DFT results

compound & space group & case & theory & remark & result & experimental value \\
\hline
SrLa$_2$Ag$_2$Al$_7$ & C2/m, no. 12 & point defect $\mathrm{Pb_{Ag}}$, 1 of 6 replaced & r²SCAN+SOC & - & density of states within about 0.4 eV of the Fermi energy 0.351 states/eV per atom & - \\
Fe$_4$Rh$_4$Ni$_5$ & P$\bar{1}$, no. 2 & neutral point defect $\mathrm{Ni_{Fe}}$, periodic cell with 26 atoms & DFT-PBEsol & - & density of states within about 0.4 eV of the Fermi energy 1.200 states/eV per atom; spin polarisation near the Fermi level -13.76 %; M$_{tot}$ per cell 29.23 Bohr magnetons; maximum local spin moment 2.794 Bohr magnetons & - \\
hexagonal Mn$_3$Ga & - & - & HSE03 & not the ground state & density of states within about 0.4 eV of the Fermi energy 0.568 states/eV per atom; spin polarisation near the Fermi level -52.20 %; maximum local spin moment 4.056 Bohr magnetons & ordered moment 2.4 μB (D0_19, for Mn) \\
Ba$_3$Zn$_2$Sn$_2$ & C2/m, no. 12 & - & DFT-PBEsol & - & density of states within about 0.4 eV of the Fermi energy 0.672 states/eV per atom & - \\
LaPtCu$_4$ & F$\bar{4}$3m, no. 216 & point defect $\mathrm{Ga_{Pt}}$, 1 of 4 replaced & DFT (r2SCAN) & - & density of states within about 0.4 eV of the Fermi energy 0.428 states/eV per atom & - \\
V2AlC MAX phase & P63/mmc & Cu substituting for V, 1 in 16 & rMS-RPBEl & - & density of states within about 0.4 eV of the Fermi energy 0.534 states/eV per atom & - \\
LaCoIrGe$_2$ & I$\bar{4}$m2, no. 119 & neutral point defect $\mathrm{La_{Ir}}$, periodic cell with 25 atoms & hybrid DFT (HSE06) & - & density of states within about 0.4 eV of the Fermi energy 0.317 states/eV per atom & - \\
TaNbW$_4$Mo$_2$ & P$\bar{4}$m2, no. 115 & - & TM & - & density of states within about 0.4 eV of the Fermi energy 0.438 states/eV per atom & - \\
MgAu$_2$Ga & P6$_3$/mmc, no. 194 & - & DFT (r2SCAN) & - & density of states within about 0.4 eV of the Fermi energy 0.203 states/eV per atom & - \\
Sc$_5$SeS$_4$ & R$\bar{3}$m, no. 166 & point defect $\mathrm{Br_{Se}}$, 1 of 4 replaced & DFT (r2SCAN) & - & density of states within about 0.4 eV of the Fermi energy 0.528 states/eV per atom & - \\
monoclinic BaBiO$_3$ & C2/m, no. 12 & point defect $\mathrm{Ag_{Bi}}$ (site 1 of 2), 1 of 6 replaced & WC & - & density of states within about 0.4 eV of the Fermi energy 0.117 states/eV per atom & - \\
Mn2Ga2Se5 & - & Si substituting for Ga in a sheet, 12.5% Si & DFT (LDA) & not the ground state & density of states within about 0.4 eV of the Fermi energy 0.355 states/eV per atom; spin polarisation near the Fermi level -17.50 %; M$_{tot}$ per cell 37.79 Bohr magnetons; maximum local spin moment 4.108 Bohr magnetons & - \\
Y$_5$CS$_5$ & P$\bar{1}$, no. 2 & neutral point defect $\mathrm{V_{Y}}$ (site 3 of 3), periodic cell with 33 atoms & r²SCAN+SOC & - & density of states within about 0.4 eV of the Fermi energy 0.024 states/eV per atom & - \\
Ca3Pt8In & R3m & - & DFT-PBEsol & - & density of states within about 0.4 eV of the Fermi energy 0.473 states/eV per atom & - \\
NbV4Pt5 & P4/mmm & Au substituting for Pt (site 3 of 3), 20% Au & DFT (r2SCAN) & - & density of states within about 0.4 eV of the Fermi energy 0.825 states/eV per atom & - \\
TiMnGaC & P-6m2 & - & DFT (LDA) & - & density of states within about 0.4 eV of the Fermi energy 0.639 states/eV per atom; spin polarisation near the Fermi level -9.04 %; maximum local spin moment 1.726 Bohr magnetons & - \\
NbWSi$_2$C$_4$ & P3m1, no. 156 & - & hybrid DFT (HSE06) & - & density of states within about 0.4 eV of the Fermi energy 0.254 states/eV per atom & - \\
LaCo12B6 & R-3m & - & MGGAC & - & density of states within about 0.4 eV of the Fermi energy 0.582 states/eV per atom; spin polarisation near the Fermi level -28.16 %; maximum local spin moment 1.447 Bohr magnetons & ordered moment 0.84 μB (for Co, 2 K, 18h site, conical structure, neutron diffraction) \\
Sr$_3$Ta$_2$O$_7$ & I4/mmm, no. 139 & neutral point defect $\mathrm{B_{i}}$, periodic cell with 24 atoms & hybrid DFT (HSE06) & - & density of states within about 0.4 eV of the Fermi energy 0.053 states/eV per atom & - \\
Sr$_2$Rh$_4$Sn$_3$Sb & C222, no. 21 & point defect $\mathrm{Ga_{Sn}}$ (5-fold site), 1 of 9 replaced & HISS & - & density of states within about 0.4 eV of the Fermi energy 0.354 states/eV per atom & - \\
UWB4 & Cmmm & Hf substituting for U, 1 in 4 & HSE12 & - & density of states within about 0.4 eV of the Fermi energy 0.225 states/eV per atom; spin polarisation near the Fermi level -6.60 %; maximum local spin moment 1.629 Bohr magnetons & - \\
BaTaRuAs$_2$ & I$\bar{4}$m2, no. 119 & point defect $\mathrm{Sb_{As}}$, 1 of 10 replaced & DFT-PBEsol & - & density of states within about 0.4 eV of the Fermi energy 0.555 states/eV per atom & - \\
alpha-MoB$_2$ & - & point defect $\mathrm{Nb_{Mo}}$, doped with 5.56% niobium & DFT (LDA) & - & density of states within about 0.4 eV of the Fermi energy 0.467 states/eV per atom & - \\
HfZrTi$_4$N$_6$ & P3m1, no. 156 & neutral point defect $\mathrm{V_{N}}$ (site 2 of 6), periodic cell with 48 atoms & r²SCAN+SOC & - & density of states within about 0.4 eV of the Fermi energy 0.400 states/eV per atom & - \\
CaCu6Sb4 & P3 & neutral Sb vacancy (9-fold site), 33-atom cell & r²SCAN+SOC & - & density of states within about 0.4 eV of the Fermi energy 0.354 states/eV per atom & - \\
hexagonal VB$_2$ & - & point defect $\mathrm{Al_{V}}$, 1 of 8 replaced & WC & - & density of states within about 0.4 eV of the Fermi energy 0.393 states/eV per atom & - \\
Y$_5$Ge$_3$ & P6$_3$/mcm, no. 193 & - & DFT (LDA) & - & density of states within about 0.4 eV of the Fermi energy 0.645 states/eV per atom & - \\
Ti$_3$Sn & Pm$\bar{3}$m, no. 221 & point defect $\mathrm{Sb_{Sn}}$, 1 of 8 replaced & DFT (r2SCAN) & - & density of states within about 0.4 eV of the Fermi energy 1.341 states/eV per atom & - \\
ScAu$_4$ & C2/m, no. 12 & neutral point defect $\mathrm{V_{Sc}}$, periodic cell with 30 atoms & r²SCAN+rVV10 & doubtful: the average over energy may be far from the value at the Fermi level itself, and can even change the other way & density of states within about 0.4 eV of the Fermi energy 0.325 states/eV per atom & - \\
Mg$_4$Zr$_5$ & I4/mmm, no. 139 & neutral point defect $\mathrm{V_{Zr}}$ (next to 6 Mg and 6 Zr), periodic cell with 27 atoms & DFT-PBEsol & doubtful: the average over energy may be far from the value at the Fermi level itself, and can even change the other way & density of states within about 0.4 eV of the Fermi energy 1.011 states/eV per atom & - \\
HfZrCN & P3m1, no. 156 & neutral point defect $\mathrm{V_{Zr}}$ (next to 3 C and 3 N), periodic cell with 32 atoms & hybrid DFT (HSE06) & - & density of states within about 0.4 eV of the Fermi energy 0.229 states/eV per atom & - \\
NaCl-type MnN & - & - & DFT-PBEsol & not the ground state & density of states within about 0.4 eV of the Fermi energy 0.619 states/eV per atom; spin polarisation near the Fermi level -22.68 %; maximum local spin moment 2.385 Bohr magnetons & MnN (theta-MnN, tetragonally distorted NaCl type, I4/mmm): ordered moment 3.3 μB (for Mn, 300 K, neutron powder diffraction) \\